Fe₄Hf₅Ge [P4/mmm]; DFT-PBEsol; volume per atom 15.6 A^3/atom
rock-salt GaTe [Fm-3m]; DFT-PBEsol; volume per atom 24.4 A^3/atom; vs experimental value: GaTe (C2/m): volume 29.94 Å³/atom (diffraction)
ordered In₀.₂Al₀.₈P₀.₈Sb₀.₂ [R3m], +2% isotropic strain within the (0001) plane; DFT-PBEsol; volume per atom 23.7 A^3/atom
CdAu₂SiS₃Te [Cm]; DFT-r2SCAN; volume per atom 24.2 A^3/atom
Ti₂AgLi₃Cs₄Te₈ [C2], +2% isotropic strain within the (001) plane; DFT-PBEsol; volume per atom 35.7 A^3/atom
AlNi₂Cd [P4/mmm]; DFT-HSE06; volume per atom 13.3 A^3/atom
SnNiIr₂ [P4/mmm]; DFT-PBEsol; volume per atom 14.5 A^3/atom
CdMg₂BN₃ [P6₃/mmc]; AM05; volume per atom 13.9 A^3/atom
Sn₂AgNi₃Sb [Cm], at 8 GPa; DFT-r2SCAN; volume per atom 16.2 A^3/atom
α-BeBr₂; r2SCAN+D3(BJ); volume per atom 26.4 A^3/atom; vs experimental value: volume 26.77 Å³/atom (diffraction)
Hf₂PbSrO₆ [Imm2]; MACE-MPA-0 (machine-learned potential); volume per atom 14.1 A^3/atom
GaLa₂Te [Cmcm]; N12; volume per atom 30.2 A^3/atom